Simulation summary

1. CaNaO4V (space group #63), start: HSE06: GW (G0W0@HSE06) calculated energy band gap 6.77 eV
2. H4MgSr (space group #36): HSE06 calculated energy band gap 3.71 eV
3. cubic CsLiMoO4: GW (G0W0@r2SCAN) calculated energy band gap 7.14 eV; vs lab value: optical gap = 4.2 eV (single crystal, optical absorption edge)
4. HgZnO2 (space group P42/mmc): r2SCAN+rVV10 calculated energy band gap 1.11 eV
5. layered perovskite F4K2Zn: r2SCAN calculated energy band gap 5.10 eV
6. Tl2Pt2O7 (space group Fd-3m): HSE06 calculated energy band gap 2.00 eV
7. BiCdClO2 (space group #11): HSE06 calculated energy band gap 3.97 eV
8. HfSiO4 (space group I41/amd): HSE06 calculated energy band gap 7.27 eV; vs lab value: HfSiO4 (amorphous): band gap = 6.0 eV
9. In (space group I4/mmm): PBE calculated energy band gap 0.00 eV; vs lab value: band gap = 0 eV (a metal, no gap)
10. HfS6Sn2 (space group #164): an optimally tuned hybrid with spin-orbit coupling calculated energy band gap 2.29 eV
11. CdI2-type I2Mg (space group #164): HSE06 calculated energy band gap 4.46 eV
12. Ni6PRu2Th2 (space group #38): r2SCAN calculated energy band gap 0.00 eV
13. AlLiSe4Zn2 (space group #82): DD-RSH-CAM with spin-orbit coupling calculated energy band gap 3.61 eV
14. CsI3 (space group #166): HSE06 calculated energy band gap 2.42 eV; vs lab value: CsI3 (Pnma): band gap = 1.79 eV (single crystal)
15. ScNbO4 (space group I-4): r2SCAN calculated energy band gap 2.81 eV; vs lab value: ScNbO4 (P2/c): optical gap = 4.8 eV (from a fit with excitons, not a Tauc plot, at room temperature, by diffuse reflectance, on a powder)
16. Cl2Li4Te (space group #70): HSE06 calculated energy band gap 4.52 eV
17. ordered IrIn0.2Ga0.8 (space group #123): r2SCAN calculated energy band gap 0.00 eV
18. GaHf11N12 (space group #160): PBEsol calculated energy band gap 0.00 eV
19. orthorhombic GaLaO3 (space group #62): an optimally tuned hybrid with spin-orbit coupling calculated energy band gap 5.97 eV; vs lab value: band gap = 4.4 eV (orthorhombic perovskite)
20. ClHY (space group #166): vdW-DF-cx calculated energy band gap 0.00 eV
21. alpha-CdO4S: r2SCAN calculated energy band gap 4.01 eV
22. SrSnSe2 (space group Pmn21): HSE06 calculated energy band gap 1.04 eV
23. WOs2 (space group Cmcm): r2SCAN calculated energy band gap 0.00 eV
24. glaserite-type K3NaO8Se2 (space group #164): HSE06 calculated energy band gap 5.96 eV